Calculated properties

formula & space group & case & expt. & functional & remark & result \\
\hline
BaLa2ZnO5 & I4/mcm & Au substituting for Zn, 1 in 4 & BaLa2ZnO5 (I4/mcm): optical gap = 4.7 eV (roughly, from a Tauc plot for an indirect gap, at an unstated temperature, by diffuse reflectance, on a powder) & MVS & - & calculated widest DOS gap near the Fermi level E$_F$ 2.620 eV; calculated electronic gap between occupied and empty levels 0.637 eV \\
HfO$_2$ & Pca2$_1$ & Hf-site Sn, site fraction 1/8 & undoped HfO2 (monoclinic, P21/c): band gap = 5.8 eV & hybrid DFT (HSE06) & - & calculated widest DOS gap near the Fermi level E$_F$ 5.613 eV; calculated electronic gap between occupied and empty levels 5.613 eV \\
HfS$_2$ & - & two-dimensional structure & - & hybrid DFT (HSE06) & - & calculated widest DOS gap near the Fermi level E$_F$ 2.185 eV; calculated electronic gap between occupied and empty levels 2.185 eV \\
wurtzite-derived Zn$_3$MoN$_4$ & - & Zn-site Hg (site 2 of 2), site fraction 1/12 & - & r2SCAN0 & - & calculated widest DOS gap near the Fermi level E$_F$ 4.069 eV; calculated electronic gap between occupied and empty levels 4.069 eV \\
Ta2O5 & Pmmn & Al substituting for Ta, 12.5% Al & undoped Ta2O5 (phase not stated): band gap = 4.0 eV & r2SCAN+rVV10 & doubtful: the moment doesn't fit the electron count, so bands are partly filled on this k-mesh & calculated widest DOS gap near the Fermi level E$_F$ 1.792 eV; calculated electronic gap between occupied and empty levels 0.000 eV \\
Cs$_3$IrF$_6$ & C2/m & neutral O interstitial, simulation box of 30 atoms & - & HSE03 & - & calculated widest DOS gap near the Fermi level E$_F$ 1.530 eV; calculated electronic gap between occupied and empty levels 1.079 eV; net spin magnetic moment per cell 2 μB \\
AgIn$_2$PSe$_2$ & I$\bar{4}$m2 & - & - & HSE12 & - & calculated widest DOS gap near the Fermi level E$_F$ 1.173 eV; calculated electronic gap between occupied and empty levels 1.173 eV \\
Ag$_2$GaAlO$_4$ & I$\bar{4}$ & Ga-site Si, site fraction 1/4 & - & r2SCAN+rVV10 & - & calculated widest DOS gap near the Fermi level E$_F$ 0.849 eV; calculated electronic gap between occupied and empty levels 0.000 eV \\
Bi$_2$Ge$_3$O$_9$ & P6$_3$/m & Bi-site Ti, site fraction 1/4 & - & HISS & doubtful & calculated widest DOS gap near the Fermi level E$_F$ 4.070 eV \\
In$_6$GaP$_3$As$_4$ & R3m & As-site Te (site 4 of 4), site fraction 1/16 & - & hybrid DFT (HSE06) & - & calculated widest DOS gap near the Fermi level E$_F$ 0.610 eV; calculated electronic gap between occupied and empty levels 0.000 eV \\
MgZrIrAl & F-43m & Ta substituting for Zr, 1 in 8 & - & SOGGA11-X & - & calculated widest DOS gap near the Fermi level E$_F$ 1.841 eV; calculated electronic gap between occupied and empty levels 0.000 eV \\
Na2CuAs & Cmcm & - & - & mBJ & - & calculated widest DOS gap near the Fermi level E$_F$ 1.311 eV; calculated electronic gap between occupied and empty levels 1.311 eV \\
Al$_2$PSb & I$\bar{4}$2d & Sb-site Sn, site fraction 1/16 & - & RS-DDH & - & calculated widest DOS gap near the Fermi level E$_F$ 0.977 eV; net spin magnetic moment per cell 1 μB; maximum local spin moment 0.152 μB \\
Sr$_2$CaIn$_2$As$_4$ & P$\bar{1}$ & neutral O interstitial, simulation box of 36 atoms & - & hybrid DFT (HSE06) & - & calculated widest DOS gap near the Fermi level E$_F$ 0.808 eV; calculated electronic gap between occupied and empty levels 0.808 eV \\
KLaGeSe4 & P21 & Cl substituting for Se (site 4 of 4), 1 in 16 & - & MVS & - & calculated widest DOS gap near the Fermi level E$_F$ 1.787 eV; calculated electronic gap between occupied and empty levels 0.000 eV \\
K2NaInBr4 & P2/m & Ni substituting for In, 1 in 4 & - & DD-r2SCANH & - & calculated widest DOS gap near the Fermi level E$_F$ 4.117 eV; calculated electronic gap between occupied and empty levels 4.117 eV; net spin magnetic moment per cell 1 μB; maximum local spin moment 0.982 μB \\
thortveitite-type Sc$_2$Ge$_2$O$_7$ & C2/m & - & - & hybrid DFT (HSE06) & - & calculated widest DOS gap near the Fermi level E$_F$ 6.359 eV; calculated electronic gap between occupied and empty levels 6.359 eV \\
alpha-Li$_2$O & - & - & optical gap = 6.6 eV (optical absorption) & vdW-DF2 & - & calculated widest DOS gap near the Fermi level E$_F$ 5.311 eV; calculated electronic gap between occupied and empty levels 5.311 eV \\
Mg$_3$ZnSi$_2$O$_8$ & P$\bar{3}$m1 & Si-site In, site fraction 1/6 & - & DD-RSH-CAM & - & calculated widest DOS gap near the Fermi level E$_F$ 4.648 eV; calculated electronic gap between occupied and empty levels 2.256 eV; net spin magnetic moment per cell 1 μB; maximum local spin moment 0.330 μB \\
InGa$_2$AlAs$_4$ & Amm2 & - & - & hybrid DFT (HSE06) & - & calculated widest DOS gap near the Fermi level E$_F$ 1.199 eV; calculated electronic gap between occupied and empty levels 1.199 eV \\
Cd$_2$HgZn$_3$S$_6$ & Pm & - & - & DD-RSH-CAM+SOC & - & calculated widest DOS gap near the Fermi level E$_F$ 2.450 eV; calculated electronic gap between occupied and empty levels 2.450 eV \\
RbKPb$_2$As$_2$ & P3m1 & Rb-site Sr, site fraction 1/4 & - & hybrid DFT (HSE06) & - & calculated widest DOS gap near the Fermi level E$_F$ 0.563 eV; calculated electronic gap between occupied and empty levels 0.000 eV \\
MgCdZn$_2$Se$_4$ & Pmm2 & neutral Se self-interstitial, simulation box of 32 atoms & - & hybrid DFT (HSE06) & - & calculated widest DOS gap near the Fermi level E$_F$ 2.193 eV; calculated electronic gap between occupied and empty levels 2.193 eV \\
Ga$_2$SiTe & I$\bar{4}$2d & neutral Te antisite on the Ga site, simulation box of 64 atoms & - & hybrid DFT (HSE06) & - & calculated widest DOS gap near the Fermi level E$_F$ 0.869 eV; calculated electronic gap between occupied and empty levels 0.000 eV \\
Rb2SrSn2Se4 & C2/m & P substituting for Se (7-fold site), 1 in 12 & - & DFT (r2SCAN) & - & calculated widest DOS gap near the Fermi level E$_F$ 0.867 eV; calculated electronic gap between occupied and empty levels 0.000 eV \\
perovskite CaTiO$_3$ & Pnma & O-site P (5-fold site), site fraction 1/24 & undoped CaTiO3 (Pnma): band gap = 3.6 eV (approximate) & DSH & - & calculated widest DOS gap near the Fermi level E$_F$ 1.950 eV; calculated electronic gap between occupied and empty levels 1.950 eV; net spin magnetic moment per cell 1 μB; maximum local spin moment 0.447 μB \\
Mg$_2$YBiO$_6$ & R3 & - & - & hybrid DFT (HSE06) & - & calculated widest DOS gap near the Fermi level E$_F$ 3.575 eV; calculated electronic gap between occupied and empty levels 3.405 eV \\
Zn6SSe2Te3 & Cm & neutral Zn interstitial, 24-atom cell & - & hybrid DFT (HSE06) & - & calculated widest DOS gap near the Fermi level E$_F$ 0.913 eV; calculated electronic gap between occupied and empty levels 0.913 eV \\
1T-PtS2 & P-3m1 & Fe substituting for Pt, 16.7% Fe & undoped PtS2 (P-3m1): band gap = 0.7 eV (powder, quoted from Hulliger) & hybrid DFT (HSE06) & doubtful: the moment doesn't fit the electron count, so bands are partly filled on this k-mesh & calculated widest DOS gap near the Fermi level E$_F$ 0.853 eV; calculated electronic gap between occupied and empty levels 0.000 eV; net spin magnetic moment per cell 1.5 μB; maximum local spin moment 1.460 μB \\
Na$_2$TlInS$_4$ & P2/m & - & - & DFT (r2SCAN) & - & calculated widest DOS gap near the Fermi level E$_F$ 1.033 eV; calculated electronic gap between occupied and empty levels 1.033 eV \\
double perovskite Ba$_{2}$MgO$_{6}$U & - & F$_{\mathrm{O}}$, 1 in 18 & - & hybrid DFT (HSE06) & doubtful & calculated widest DOS gap near the Fermi level E$_F$ 1.570 eV \\
kesterite-type Cu$_2$ZnSnS$_4$ & - & Sn-site B, site fraction 1/4 & - & r2SCAN+D3(BJ)-ATM & - & calculated widest DOS gap near the Fermi level E$_F$ 0.823 eV; calculated electronic gap between occupied and empty levels 0.000 eV \\